Simulation summary

r2SCAN+rVV10 gives pyrite-type FeSe2 a computed band gap of 0.41 eV. In experiments on FeSe2 (Pnnm), the band gap is 0.9 eV.

r2SCANh gives zinc blende BP an average volume per atom of 11.6 Å^3/atom. Experimentally, BP (F-43m) has a volume of 11.77 Å³/atom (diffraction).

r2SCAN meta-GGA predicts that Sr2ZnI6 in P-1 has a D_calc of 4.08 g/cc, an E_hull (compound itself excluded from the hull) of 18 meV/atom and an energy of cohesion of 2.92 eV/atom.

optB86b-vdW predicts that Sb4Se3 in R-3m has a magnetic moment of 0.00 μB per atom.

r2SCAN meta-GGA predicts that LaTiVN4 in Pna21 has a ΔE_f of -1.51 eV/atom.

r2SCAN meta-GGA gives Bi2Mg4O9 in P-3c1 a ΔE_f of -2.04 eV/atom.

r2SCAN meta-GGA gives NaFeO2 in R3 a magnetic moment of 0.00 μB per atom. Experimentally, NaFeO2 (R-3m) has a saturation moment per atom of 1.25 μB (in a saturating field, pulsed-field magnetization to 25 T).

r2SCAN+U+rVV10 predicts that PbTiO2 in Cmcm (no spin) has a computed band gap of 0.00 eV.

r2SCAN+U+rVV10 predicts that CoInTeO5 in P2_1/c has a largest atomic magnetic moment of 2.62 μ_B, a μ_0M of 0.00 T and an energy of the lowest non-ferromagnetic order relative to the ferromagnetic state of -6 meV per magnetic atom.

r2SCAN+U predicts that MnInO2(BO3) in P-1 has a ΔE_f of -2.11 eV/atom.

r2SCAN meta-GGA gives Ca2CuIn in Pmmn a ΔE_f of -0.33 eV/atom.

r2SCAN meta-GGA predicts that Ti2FeNi in Fm-3m has an average volume per atom of 13.3 Å^3/atom.

r2SCAN meta-GGA predicts that Li2In3Bi3 in R3m has a ΔE_f of -0.25 eV/atom.

r2SCAN meta-GGA gives B3O3N in Cm a magnetic moment of 0.00 μB per atom.

r2SCAN+rVV10 gives P4S10 in R3 a magnetic moment of 0.00 μB per atom.

r2SCAN meta-GGA predicts that the (0001) surface of Ba5Ta4O15 in P-3m1 has an ionization potential (IP) of 4.97 eV.

r2SCAN meta-GGA predicts that MgNi4Al6SiO16 in I-42d has a largest atomic magnetic moment of 1.62 μ_B, a μ_0M of 0.00 T and an energy of the lowest non-ferromagnetic order relative to the ferromagnetic state of -5.3 meV per magnetic atom.

r2SCAN+rVV10 gives BeGe2P2 in Pnna a magnetic moment of 0.00 μB per atom.

r2SCAN meta-GGA predicts that CoNi3Be4 in Im-3m has an average volume per atom of 8.6 Å^3/atom.

r2SCAN meta-GGA gives Sc3O5 in P-1 a magnetic moment of 0.00 μB per atom.

r2SCAN meta-GGA gives CuReN2 in P6_3/mmc a magnetic moment of 0.00 μB per atom.

optB86b-vdW gives As2TeSeS in P21/c a computed band gap of 0.97 eV.

r2SCAN+U gives Mn2IrO4(O2) in Pm a ΔE_f of -1.09 eV/atom.

r2SCAN meta-GGA predicts that YI2 in I4/mmm has a magnetic moment of 0.00 μB per atom.

r2SCAN meta-GGA predicts that HfMnSn2 in Pbam (treated as non-magnetic) has a ΔE_f of 0.05 eV/atom.

r2SCAN meta-GGA gives LaF3 in P6_3/m an electronic part of the relative permittivity at the r²SCAN level of 2.41.

GGA-PBEsol predicts that YCo2Cu2Al in Cmmm (remark: the magnetic order is undecided) has a magnetic moment of 0.00 μB per atom.

GGA-PBEsol gives Ti2MnZnAl4 in P4/mmm a largest atomic magnetic moment of 1.62 μ_B, a μ_0M of 0.00 T, an absolute value of the spin polarization at E_F of 0.00 % and an energy of the lowest non-ferromagnetic order relative to the ferromagnetic state of -11 meV per magnetic atom.

r2SCAN meta-GGA predicts that the Mn2Ni4Al3(001) surface in I4/mmm has a specific surface energy of 1.57 J/m2.

r2SCAN meta-GGA gives SrSnNbN3 in Pna2_1 a magnetic moment of 0.00 μB per atom.

r2SCAN+U predicts that Mo2ReO8 in C2/m has a bulk elastic modulus of 41 GPa.

r2SCAN meta-GGA predicts that Sr2CaAlWN5 in P1 has an average volume per atom of 16.2 Å^3/atom.